crystal	symmetry	case	method	remark	result	lab value
KB3O5	P21/c	-	PBE0	-	volume 12.3 Å³ per atom	-
lithium nitrate	R-3c	-	RPBE	-	lattice constant a 4.865 angstrom; unit-cell parameter c 16.166 angstrom	a = 4.692, c = 15.215 Å (single crystal, single-crystal X-ray diffraction)
B2 CuSc	Pm-3m	-	SCAN	-	formation energy per atom -0.35 eV per atom	-
PbVO2(SeO3)F	Pbca	-	HSEsol	-	calculated minimum vertical gap between the valence and conduction bands 4.11 eV	-
marcasite-type osmium diphosphide	-	r2SCAN-optimized structure	G0W0 from HSE06	-	calculated minimum vertical gap between the valence and conduction bands 1.68 eV	-
CaCu5-type lanthanum pentanickel	P6/mmm	-	revPBE	-	magnetization M 0.25 Bohr magnetons per atom	-
MAX-phase Ti2GeC	-	-	optB88-vdW	-	longitudinal velocity of sound 7.29 km/s; vT 4.34 km/s; Debye temperature θD 602 K	Debye temperature 625 K (211 MAX phase, calorimetric)
Au2Hf	I4/mmm	-	rVV10	-	formation energy per atom -0.54 eV per atom	-
CsSc(SeO3)2	Pnma	-	PBEsol	-	calculated minimum vertical gap between the valence and conduction bands 4.27 eV	optical gap 5.2 eV (298 K, UV-vis diffuse reflectance)
LiFePO4	Pnma	-	PBE+U	in its own antiferromagnetic order	magnetization M 0.00 Bohr magnetons per atom	saturation moment per atom 0.6286 μB (orthorhombic olivine, single crystal, in a saturating field, 5 K, pulsed-field magnetization)
Ta4AlC3	P63/mmc	-	MS2	-	isotropic shear modulus 162 GPa; isotropic modulus of elasticity E 400 GPa; polycrystalline Poisson's ratio ν 0.234; elastic stiffness constant C11 468 GPa; elastic stiffness constant C12 158 GPa; elastic stiffness constant C13 155 GPa	shear modulus 132 GPa (β, 413 MAX phase), Young's modulus 324 GPa, Poisson's ratio 0.23 (β)
orthorhombic gadolinium orthoaluminate	-	-	r2SCAN+D3	-	formation energy per atom -3.64 eV per atom	formation enthalpy -1785 kJ/mol, or -3.7001 eV/atom (perovskite, 298 K)